DFT results

In the lab, undoped SiC (8H, P63mc) shows a band gap of 2.86 eV (indirect, exciton gap). HSE06 hybrid DFT gives an In-for-Si substitution (In_Si) (site 3 of 4) in 8H-SiC (12.5% In) (remark: doubtful: a missing or small moment may come from starting with too little spin, or none) a computed widest gap in the density of states around E_F of 0.450 eV, a total spin moment per cell of 0.000 μB and a maximum spin magnetic moment on a single atom of 0.000 μB.
r2SCAN meta-GGA predicts that a neutral Ga monovacancy (V_Ga) (site 3 of 3) in Ga3Al3P4As2 in #8 (36-atom cell) (remark: doubtful: the moment doesn't fit the electron count, so bands are partly filled on this k-mesh) has a computed widest gap in the density of states around E_F of 1.338 eV and a computed occupied-unoccupied gap of 0.000 eV.
GW (G0W0@r²SCAN) predicts that a neutral Se monovacancy (V_Se) (next to 1 In) in YInSe3 in #156 (35-atom cell) has a computed widest gap in the density of states around E_F of 2.088 eV and a computed occupied-unoccupied gap of 2.088 eV.
r2SCAN meta-GGA gives Cd6SeTe5 in #1 a computed widest gap in the density of states around E_F of 1.022 eV and a computed occupied-unoccupied gap of 1.022 eV.
HSE06 hybrid DFT predicts that a Te-for-Se substitution (Te_Se) in stannite Ag2CdSnSe4 (1 in 20) has a computed widest gap in the density of states around E_F of 0.703 eV and a computed occupied-unoccupied gap of 0.703 eV.
As measured, Ba2BiTaO6 (R-3) has a band gap of 3.2 eV (film, 40 nm, optical absorption). HSE06 hybrid DFT predicts that rhombohedral double perovskite Ba2BiTaO6 has a computed widest gap in the density of states around E_F of 3.615 eV and a computed occupied-unoccupied gap of 3.615 eV.
HSE06 hybrid DFT gives a neutral Cd monovacancy (V_Cd) in Fr2CdSe2 in #72 (30-atom cell) a computed widest gap in the density of states around E_F of 1.838 eV, a computed occupied-unoccupied gap of 0.423 eV, a total spin moment per cell of 2 μB and a maximum spin magnetic moment on a single atom of 0.368 μB.
r²SCAN+D3(BJ) predicts that neutral Na on the K site (Na_K) in KNa2Ag3P2 in #166 (32-atom cell) has a computed widest gap in the density of states around E_F of 0.639 eV and a computed occupied-unoccupied gap of 0.639 eV.
rVV10 predicts that a Tl-for-Hg substitution (Tl_Hg) in HgAlSCl in #156 (1 in 9) has a computed widest gap in the density of states around E_F of 1.379 eV and a computed occupied-unoccupied gap of 0.000 eV.
r²SCAN+rVV10 predicts that an O-for-N substitution (O_N) in OsCd2C6N6 in #162 (1 in 18) has a computed widest gap in the density of states around E_F of 2.911 eV and a computed occupied-unoccupied gap of 0.000 eV.
Measurements on undoped ZnAl2Se4 (I-4) find a band gap of 3.52 eV (13 K, optical energy gap). HSE06 hybrid DFT gives a neutral native Se interstitial (Se_i) in ZnAl2Se4 in #111 (56-atom cell) a computed widest gap in the density of states around E_F of 2.554 eV and a computed occupied-unoccupied gap of 2.554 eV.
PBEsol+D3(BJ) predicts that a neutral Zn monovacancy (V_Zn) (site 2 of 3) in MgZnSe2 in #156 (36-atom cell) (remark: doubtful: the moment doesn't fit the electron count, so bands are partly filled on this k-mesh) has a computed widest gap in the density of states around E_F of 1.431 eV and a computed occupied-unoccupied gap of 0.000 eV.